When tetragonal K2SbNbO6 (P4/mmm) (-1.6% biaxial strain in the (001) plane) is calculated with PBEsol, the strain energy per atom is 10.01 meV per atom and the mean biaxial stress (tension positive) is -7.598 GPa.

When CuFeV4O12 (P-1) (+0.5% uniaxial strain along [100]) is calculated with LDA (remark: doubtful: the gap is so narrow that the bands may be crossed or inverted), the theoretical band gap is 0.1 eV.

We ran PBE+D3(BJ) on orthorhombic AgBiSCl2 (Cmcm) and found that its volume is 24 Å3/atom. As measured, it has a volume of 24.02 Å³/atom (diffraction).

When a sheet of GaSe (-1.2% biaxial strain in its plane) is calculated with PBEsol, the mean nearest-neighbor separation is 2.438 angstrom, the vertical distance between the top and bottom atoms is 4.820 angstrom, the minimum first-shell distance around Se is 2.446 angstrom and the longest Se–X distance (X = first-shell neighbor) is 2.446 angstrom.